Simulation summary

ZnCuPdNi in F-43m, no. 216 / DFT (r2SCAN) / volume per atom: 12.4 A^3/atom
Ba5Ag2 in C2/c / DFT (r2SCAN) / volume per atom: 48.1 A^3/atom
CrCl2F4 in C2/m, no. 12 / r²SCAN+rVV10 / volume per atom: 15.1 A^3/atom
Ga6Ce in P4/nbm, no. 125 / DFT (r2SCAN) / volume per atom: 19.9 A^3/atom; vs measured: volume 20.07 Å³/atom (diffraction)
GaIrRuV in F-43m, no. 216 / DFT (r2SCAN) / volume per atom: 13.6 A^3/atom
In2RbCsI8 in R-3, no. 148 / r²SCAN+rVV10 / volume per atom: 47.8 A^3/atom
SbP2 in C2/m / r²SCAN+rVV10 / volume per atom: 23.6 A^3/atom
CaGdNi2Zn in Imm2 / DFT (r2SCAN) / volume per atom: 18.6 A^3/atom
BaNi6Ga4 in P-6m2 / DFT (r2SCAN) / volume per atom: 14.6 A^3/atom
BiInSc4O in Cmcm, no. 63 / DFT (r2SCAN) / volume per atom: 20.7 A^3/atom
RhNi4Co3 in C2/m, no. 12 / DFT (r2SCAN) / volume per atom: 11.1 A^3/atom
YHI in R-3m, no. 166 / r²SCAN+rVV10 / volume per atom: 23.2 A^3/atom
Ga2Zn2YLa in P-3m1, no. 164 / DFT (r2SCAN) / volume per atom: 21.7 A^3/atom
Ga2Pt2LaCa in P-3m1, no. 164 / DFT (r2SCAN) / volume per atom: 21.8 A^3/atom
AlBa2Ge3 in Fmmm, no. 69 / DFT (r2SCAN) / volume per atom: 28.2 A^3/atom
CoMn5P6O24 in P1, no. 1 / r²SCAN+U / volume per atom: 11.9 A^3/atom
CaLa2Pd4Ge3 in P-4m2 / DFT (r2SCAN) / volume per atom: 20.8 A^3/atom
Hf5La in P-62m, no. 189 / DFT (r2SCAN) / volume per atom: 24.3 A^3/atom
Zn2Cu4Sr3 in C2/m, no. 12 / DFT (r2SCAN) / volume per atom: 22.2 A^3/atom
ScMn6Sn4Ge2 in Amm2 / DFT (r2SCAN) / volume per atom: 17.7 A^3/atom
C22H22Cl2CuN2O8S2 in P-1 / r²SCAN+rVV10 / volume per atom: 10.1 A^3/atom
Ga4Cu3Y in P4/mmm, no. 123 / DFT (r2SCAN) / volume per atom: 16.4 A^3/atom
ZrHf3Sc2N6 in C2/m, no. 12 / DFT (r2SCAN) / volume per atom: 11.6 A^3/atom
K6TcP4 in P63mc / r²SCAN+rVV10 / volume per atom: 30.7 A^3/atom